Computed values

Zn₂AsN₃ (Cmc2₁), temperature: 300
functional: r2SCAN meta-GGA
lattice thermal conductivity along the most conductive direction at 300 K (BTE, r2SCAN): 40.25 W/mK
average lattice thermal conductivity κ_L at 300 K without isotope scattering (Boltzmann transport equation, r2SCAN): 39.58 W/mK
4ph scattering rate Γ_4ph normalised by the total rate for heat-carrying modes at 300 K (BTE with r2SCAN force constants): 4.6 %
r2SCAN BTE mean free path Λ_50 at 50% thermal conductivity accumulation at 300 K: 329.7 nm
κ_L along a at 300 K (BTE, r2SCAN): 37.12 W/mK
κ_ph(300 K) parallel to b from the Peierls–Boltzmann equation at the r²SCAN level: 36.77 W/mK

Cu₁₃Al₂SnS₁₆ (Cm)
functional: r2SCAN meta-GGA
width of the energy window where the principal components of Re ε differ in sign: 0.22 eV
CIELAB chroma: 7
CIELAB L*: 58
CIE a*: -2
CIE b*: 7
minimum principal-axis plasma energy ħω_p,min: 0.44 eV

SiNOF5 (P1)
functional: r2SCAN+rVV10
shear modulus: 9 GPa
tensile modulus: 23 GPa

SnSb2 (P-3m1), (01-11) surface
functional: r2SCAN+rVV10
γ_surf: 0.45 J m⁻²

AlTi4N3 (P63/mmc)
functional: DFT (PBEsol)
volume per atom: 11.1 Å^3/atom
measured: volume 11.33 Å³/atom (diffraction)

CdZnSb4 (P41), (103) surface
functional: r2SCAN+rVV10
remark: may be polar
γ_surf: 0.53 J m⁻²

W₂N₃ (P6̄2m)
functional: r2SCAN meta-GGA
magnetization M: 0.00 Bohr magnetons per atom

Mg₂CdZnTe₄ (Cm)
functional: r2SCAN+rVV10
magnetization M: 0.00 Bohr magnetons per atom

MgCoCr₄O₈ (F4̄3m), temperature: 300
functional: Boltzmann equation in r2SCAN+U
remark: without scattering by spins
average lattice thermal conductivity at 300 K (r2SCAN+U): 49.3 W/mK
lowest directional κ_L at 300 K (r2SCAN+U, phonon BTE): 49.33 W/mK
r2SCAN+U Boltzmann-transport phonon thermal conductivity anisotropy factor (highest/lowest direction) at T = 300 K: 1.00

Ga₂Si₂O₇ (P1̄)
functional: r2SCAN meta-GGA
crystal density: 4.22 g/cm³
cohesive energy per atom: 5.74 eV per atom

TlBa₆Zr₆SbO₂₁ (R3̄)
functional: r2SCAN meta-GGA
bulk elastic modulus: 161 GPa

InGaSe₂ (P6̄m2), temperature: 300
functional: Boltzmann equation in r2SCAN+rVV10
lattice thermal conductivity (κ_xx + κ_yy + κ_zz)/3 at 300 K (r2SCAN, BTE): 9.25 W/mK
smallest principal value of the lattice thermal conductivity tensor at 300 K from the Boltzmann transport equation with r²SCAN: 0.86 W/mK
lattice thermal conductivity anisotropy κ_max/κ_min at 300 K (dispersion-corrected r2SCAN): 15.7
mean fractional phonon linewidth ⟨Γ/ω⟩ at T = 300 K from vdW-corrected r²SCAN: 0.8 %
coherence fraction κ_C/(κ_P + κ_C) at 300 K from r2SCAN BTE calculations: 0.53 %

beta-GaO(OH) (Pmn2₁)
functional: r2SCAN meta-GGA
ΔE_f: -1.70 eV per atom
measured: GaO(OH) (Pnma): formation enthalpy -705.1 kJ/mol (powder, from solubility measurements and heat-capacity entropy)

Ge₂SiTe₃ (P3m1)
functional: r2SCAN+rVV10
bulk elastic modulus: 39 GPa

GaVO₄ (Cmcm), carriers: holes
functional: full matrix elements in PBEsol, on HSE06's bands
full-matrix-element hole mobility: 15 cm²/Vs

Na₂Cu₂SeS (Pmmn)
functional: an independent-particle absorption spectrum (r2SCAN+rVV10, shifted to HSE06's gap)
calculated optical absorption edge minus bandgap: 0.01 eV
birefringence (λ = 589 nm): 0.529
real refractive index (589 nm): 2.61